DFT (PBEsol) run on Al₃PAs₂ [P3m1], at the lattice parameters of Ga₃PAs₂ finished: K_0 = 81 GPa
DFT (PBE) run on CoB [Pnma], +2% uniaxial strain along [100] (remark: doubtful) finished: DOS near E_F (about ±0.2 eV) = 0.231 states/eV per atom
DFT (PBE) run on SbBN2 [P-6m2] finished: DOS near E_F (about ±0.2 eV) = 0.469 states/eV per atom, ⟨v_F⟩ = 4.562 10⁵ m/s
PET-OMAD-S (machine-learned potential) run on tungsten molybdenum nitride WMoN₂ [P3m1] finished: cell volume per atom = 9.9 Å³/atom
DFT-LDA run on lead zirconium titanium oxide Pb₂ZrTiO₆ [Amm2], +1% [010] uniaxial strain (remark: doubtful) finished: orientationally averaged effective hole mass (harmonic average) = 0.573 m_0
MACE-MPA-0 (machine-learned potential) run on BeZnS2 [P3m1] finished: second-order elastic constant C44 = 32.15 GPa
PET-OMAD-S (machine-learned potential) run on bismuth vanadium oxide BiVO₄ [P4̄m2] finished: wavenumber of the lowest-lying optical phonon at the Brillouin zone centre (negative if imaginary) = -260.1 cm⁻¹
PET-OMat-S (machine-learned potential) run on cobalt nickel silicide Co₂NiSi₆ [I4/mmm] (remark: without LO-TO splitting) finished: highest-frequency Γ mode without LO–TO splitting = 386 cm⁻¹
MS2 run on Ga₂Al₃P₄As [Imm2] (remark: doubtful) finished: electron effective mass m* = 0.37 m_0
DFT (PBEsol) run on Sn2CSi [R3m] finished: DOS near E_F (about ±0.2 eV) = 0.206 states/eV per atom, ⟨v_F⟩ = 4.208 10⁵ m/s
DFT (PBEsol) run on In₆PAs₂Sb₃ [P3m1] finished: formation enthalpy = -0.10 eV/atom
PET-OMat-S (machine-learned potential) run on Hf2Ti2CrC5 [R-3m], +1% biaxial strain in the (0001) plane finished: E(ε) − E(0) = 3.174 meV atom⁻¹, average in-plane stress (tensile positive) = 4.728 GPa
DFT (PBE) run on willemite-II Si₃N₄, shear strain of +1.12% between the [001] and [110] directions (remark: doubtful) finished: orientationally averaged effective hole mass (harmonic average) = 1.324 m_0
DFT (PBEsol) run on scandium tantalum boride ScTaB₂ [Pmn2₁], +1.5% [010] uniaxial strain finished: cell volume per atom = 12.0 Å³/atom
DFT (PBE) run on Sn₂GeGa [Cm] (remark: doubtful: it includes the strain energy of another functional's geometry) finished: formation enthalpy = 0.11 eV/atom
SevenNet-0 (machine-learned potential) run on tin hafnium oxide SnHfO₃ [I4/m] finished: cell volume per atom = 17.1 Å³/atom
DFT (PBE) run on Cu₂FeGeS₄ [Fmm2], shear strain of +1.5% between the [010] and [001] directions finished: nearest-neighbor distance averaged over all atoms = 2.296 Å, shortest center-to-vertex distance in the Fe coordination polyhedron = 2.292 Å, maximum first-shell Fe–neighbour separation r_max = 2.302 Å
SCAN run on LiLaSb₂O₇ [I4̄m2], under biaxial strain of -3% in the (001) plane finished: electron effective mass m* = 0.30 m_0
MACE-MPA-0 (machine-learned potential) run on In₂TlAlSbAs₃ [Cm] finished: wavenumber of the lowest-lying optical phonon at the Brillouin zone centre (negative if imaginary) = 30.12 cm⁻¹
DFT (PBE) run on cubic BaF₂, +1.6% [111] uniaxial strain finished: computed E_g (direct) = 6.822 eV; vs experimental value: unstrained BaF2 (fluorite, Fm-3m): smallest direct gap = 11.0 eV (single crystal, Γ15-Γ1 interband transition, above exciton peak, reflection spectra)
HSE06@PBE run on vacancy-ordered double perovskite Cs₂PtCl₆, +0.5% [111] uniaxial strain finished: computed E_g (direct) = 3.415 eV; vs experimental value: unstrained Cs2PtCl6 (Fm-3m): optical gap = 2.16 eV (powder)
HSE06@PBE run on ZrMo2O8 [P-3m1], +1.5% biaxial strain in the (0001) plane finished: computed E_g (direct) = 4.935 eV
SevenNet-0 (machine-learned potential) run on Ti-W-Rh-Co compound TiWRh₃Co₃ [P4̄m2] finished: cell volume per atom = 13.2 Å³/atom
r2SCAN meta-GGA run on cesium sodium bismuth iodide Cs₂NaBiI₆ [Fm3̄m], under biaxial strain of +1.5% in the (111) plane finished: E(ε) − E(0) = 1.283 meV atom⁻¹, average in-plane stress (tensile positive) = 0.301 GPa
r2SCAN meta-GGA run on Al₂NP [P3m1], shear strain of +4.5% between the [0001] and [11̄00] directions finished: wavenumber of the lowest-lying optical phonon at the Brillouin zone centre (negative if imaginary) = 158.8 cm⁻¹
DFT (PBEsol) run on lanthanum lutetium aluminum oxide LaLuAl₂O₆ [I4̄2m] finished: formation enthalpy = -3.38 eV/atom
DFT (PBEsol) run on HfSi₅C₃Ge₃ [Pm] finished: formation enthalpy = 0.20 eV/atom
HSE03 run on K₂As₂SnS₆ [P3̄], +1.5% [112̄0] uniaxial strain finished: computed electronic band gap = 1.86 eV; vs experimental value: K2As2SnS6 (P-3): optical gap = 1.89 eV (at an unstated temperature, by diffuse reflectance, on a powder)
PET-OMat-S (machine-learned potential) run on aluminum indium nitride Al₃InN₄ [Pm3̄m], -1% [110] uniaxial strain finished: wavenumber of the lowest-lying optical phonon at the Brillouin zone centre (negative if imaginary) = 133.3 cm⁻¹
DFT (PBEsol) run on GaAl6N7 [R3m], +3% biaxial strain in the (0001) plane, other dimensions held finished: computed electronic band gap = 2.88 eV
r2SCAN meta-GGA run on vanadium carbide V₂C [Fd3̄m] (remark: without LO-TO splitting) finished: highest-frequency Γ mode without LO–TO splitting = 742 cm⁻¹
PET-MAD-S 1.6 (machine-learned potential) run on magnesium cadmium sulfide Mg₅Cd₃S₈ [Cmm2] (remark: without LO-TO splitting) finished: highest-frequency Γ mode without LO–TO splitting = 386 cm⁻¹